compound & symmetry & system & method & remark & highest-frequency Γ mode without LO–TO splitting [cm⁻¹] & observed \\
\hline
trigonal TiZrS$_4$ & P$\bar{3}$m1 & - & SevenNet-0+D3(BJ) (machine-learned potential) & without LO-TO splitting & 337 & - \\
CuPt-ordered In$_2$PAs & R3m & +0.5% uniaxial strain along [0001] & PET-MAD-S 1.6+D3(BJ) (machine-learned potential) & without LO-TO splitting & 302 & - \\
RbAgS & I4/mmm & - & SevenNet-0+D3(BJ) (machine-learned potential) & without LO-TO splitting & 334 & - \\
Y2GeTiO6 & R32 & - & MACE-MPA-0+D3(BJ) (machine-learned potential) & without LO-TO splitting & 653 & - \\
rhombohedral Sb$_2$Se$_2$Te & R3m & +3% biaxial strain in the (0001) plane & PET-MAD-S 1.6+D3(BJ) (machine-learned potential) & without LO-TO splitting & 183 & - \\
TaIrCo2 & P4/mmm & +3.38% shear strain between [110] and [001] & PBE & without LO-TO splitting & 247 & - \\
orthorhombic MoW$_2$TaS$_8$ & Pmm2 & - & GFN1-xTB (tight binding) & without LO-TO splitting & 445 & - \\
hexagonal La$_2$O$_3$ & - & - & PBE & without LO-TO splitting & 433 & highest zone-centre phonon 408 cm⁻¹ (single crystal, Raman spectroscopy) \\
orthorhombic HfSiCSn & Pmm2 & - & MACE-MPA-0 (machine-learned potential) & without LO-TO splitting & 568 & - \\
orthorhombic HfSi & Cmmm & on the lattice of TiSi & PBEsol & without LO-TO splitting & 410 & - \\
hexagonal SnTaS$_2$ & P6$_3$/mmc & - & PET-MAD-S 1.6 (machine-learned potential) & without LO-TO splitting & 385 & - \\
trigonal MoTiN$_2$ & P3m1 & - & PET-OMat-S (machine-learned potential) & without LO-TO splitting & 615 & - \\
SnO & - & isolated sheet, +0.5% biaxial strain in its plane & PET-OMAD-S (machine-learned potential) & doubtful: it relaxed to a cell whose proportions differ from the given one's by over 8%; without LO-TO splitting & 564 & - \\
GaSe & - & sheet, +0.5% uniaxial strain along a shortest lattice vector & PET-OMAD-S (machine-learned potential) & without LO-TO splitting & 298 & - \\
monoclinic CoRu & C2/m & - & MACE-MPA-0 (machine-learned potential) & without LO-TO splitting & 222 & - \\
InI & - & isolated sheet & PET-OMAD-S (machine-learned potential) & without LO-TO splitting & 101 & - \\